Computed values

Q: What does DFT-PBE give for Li4Cl3Br (Cmmm)?
A: The a-axis lattice constant is 7.412 angstrom, the lattice constant b is 10.47 angstrom, the lattice parameter c is 3.708 angstrom, the theoretical density is 2.469 g/cm³, the mean nearest-neighbour distance is 2.597 angstrom and the shortest Cl nearest-neighbour distance is 2.573 angstrom.

Task: estimate the DFT-PBE result for Pr4FeHg (F-43m).
Answer: a-axis lattice constant 13.94 angstrom

Q: What does PBE+D3(BJ) give for In3GaTe2Se2 (Cm) (under uniaxial strain of -1% in the [100] direction)?
A: The a-axis lattice constant is 17.09 angstrom, the lattice constant b is 4.105 angstrom, the lattice parameter c is 7.124 angstrom, the theoretical density is 5.568 g/cm³, the mean nearest-neighbour distance is 2.651 angstrom and the shortest Te nearest-neighbour distance is 2.691 angstrom.

Q: What does DFT-PBEsol give for C3Si2 (R3m) (-1% biaxial strain in the (11-20) plane)?
A: The a-axis lattice constant is 2.971 angstrom, the lattice parameter c is 37.15 angstrom, the theoretical density is 3.213 g/cm³, the mean nearest-neighbour distance is 1.719 angstrom, the shortest C nearest-neighbour distance is 1.524 angstrom and the first-shell C bond distance (max.) is 1.868 angstrom.

Q: What does rev-vdW-DF2 give for AlBN2 (P-6m2)?
A: The a-axis lattice constant is 2.879 angstrom, the lattice parameter c is 6.922 angstrom, the theoretical density is 2.200 g/cm³ and the mean nearest-neighbour distance is 1.662 angstrom.

Task: estimate the DFT-PBEsol result for ScRh6C2Te2 (Pm).
Answer: a-axis lattice constant 7.253 angstrom, lattice constant b 3.588 angstrom, lattice parameter c 7.257 angstrom, theoretical density 9.431 g/cm³, mean nearest-neighbour distance 2.152 angstrom and β (conventional cell) 118.6 °

Q: What does DFT-PBEsol give for Na2SnWO6 (R-3) (-0.75% equibiaxial strain in (0001))?
A: The a-axis lattice constant is 5.448 angstrom, the lattice parameter c is 13.62 angstrom, the theoretical density is 6.325 g/cm³, the mean nearest-neighbour distance is 2.010 angstrom, the shortest Na nearest-neighbour distance is 2.324 angstrom and the first-shell Na bond distance (max.) is 2.324 angstrom.

Q: What does DFT-PBEsol give for SnC7 (Pmm2) (at 2 gigapascals)?
A: The a-axis lattice constant is 2.713 angstrom, the lattice constant b is 5.694 angstrom, the lattice parameter c is 3.973 angstrom, the theoretical density is 5.485 g/cm³, the mean nearest-neighbour distance is 1.644 angstrom and the mean distance between the carbon site and the 4 closest atoms is 1.686 angstrom.

Task: estimate the DFT-PBE result for Zr2V3Pb4 (P6_3/mcm).
Answer: a-axis lattice constant 8.612 angstrom and lattice parameter c 6.023 angstrom

Q: What does DFT-PBE give for CaHfTa2O8 (P2) (under uniaxial strain of -0.8% in the [001] direction)?
A: The a-axis lattice constant is 4.988 angstrom, the lattice constant b is 5.854 angstrom, the lattice parameter c is 5.223 angstrom, the theoretical density is 7.719 g/cm³, the mean nearest-neighbour distance is 1.983 angstrom and the shortest Ta nearest-neighbour distance is 1.895 angstrom.

Task: estimate the DFT-PBE result for CaMg2As2 (P-3m1).
Answer: a-axis lattice constant 4.378 angstrom, lattice parameter c 7.146 angstrom, theoretical density 3.340 g/cm³ and mean nearest-neighbour distance 2.749 angstrom
When it is measured, a = 4.34, c = 7.13 Å (CaAl2Si2 type, trigonal, literature diffraction) and the density is 3.4 g/cm³ (Al2CaSi2 type, X-ray density).

Q: What does DFT-PBEsol give for In7NP3As3 (Imm2) (+1.5% equibiaxial strain in (001))?
A: The a-axis lattice constant is 4.206 angstrom, the lattice constant b is 4.209 angstrom, the lattice parameter c is 39.70 angstrom, the theoretical density is 5.365 g/cm³, the mean nearest-neighbour distance is 2.516 angstrom and the shortest As nearest-neighbour distance is 2.607 angstrom.

Q: What does rev-vdW-DF2 give for CdSiSe2 (P-6m2)?
A: The a-axis lattice constant is 4.394 angstrom, the lattice parameter c is 12.56 angstrom, the theoretical density is 4.718 g/cm³, the mean nearest-neighbour distance is 2.532 angstrom, the shortest Cd nearest-neighbour distance is 2.730 angstrom and the first-shell Cd bond distance (max.) is 2.771 angstrom.

Task: estimate the DFT-PBE result for PtAuSn8 (C222) (-2.4% equibiaxial strain in (010)).
Answer: a-axis lattice constant 6.476 angstrom, lattice constant b 12.07 angstrom, lattice parameter c 6.407 angstrom, theoretical density 8.901 g/cm³, mean nearest-neighbour distance 2.830 angstrom and shortest Au nearest-neighbour distance 2.886 angstrom

Q: What does PBE+D3(BJ) give for HfSSe (P3m1) (-3% biaxial strain in the (0001) plane)?
A: The a-axis lattice constant is 3.550 angstrom, the lattice parameter c is 5.975 angstrom, the theoretical density is 7.371 g/cm³, the mean nearest-neighbour distance is 2.561 angstrom, the shortest Hf nearest-neighbour distance is 2.518 angstrom and the first-shell Hf bond distance (max.) is 2.648 angstrom.

Q: What does DFT-PBE give for Ta3Fe5B2 (P4/mbm)?
A: The a-axis lattice constant is 8.750 angstrom and the lattice parameter c is 2.988 angstrom.